Computed values

When BaIrZn [P4/nmm, tetragonal] is calculated with r²SCAN, the volumetric mass density is 9.16 g cm⁻³, the decomposition energy (negative if stable) is 146 meV per atom, the cohesive energy of the solid is 3.76 eV atom⁻¹ and the Fermi-level density of states is 0.54 per eV per atom.
We ran r2SCAN+rVV10 on AlAs₄GaIn₂ [R3m, rhombohedral] and found that its ΔE_f is -0.41 eV atom⁻¹.
When CaIn₂O₄ (calcium indium oxide) [Fd3̄m, cubic] is calculated with DD-RSH-CAM with spin-orbit coupling, the calculated band gap is 4.94 eV. Experiment gives CaIn2O4 (orthorhombic, Pnma) a band gap of 3.88 eV (powder, diffuse reflectance).
We ran r2SCAN+U on BeO₄V₂ [P2₁/c, monoclinic] and found that its maximum local magnetic moment is 1.58 Bohr magnetons, its magnetization is 0.71 T and its energy of the lowest non-ferromagnetic order relative to the ferromagnetic state is 1 meV per magnetic atom.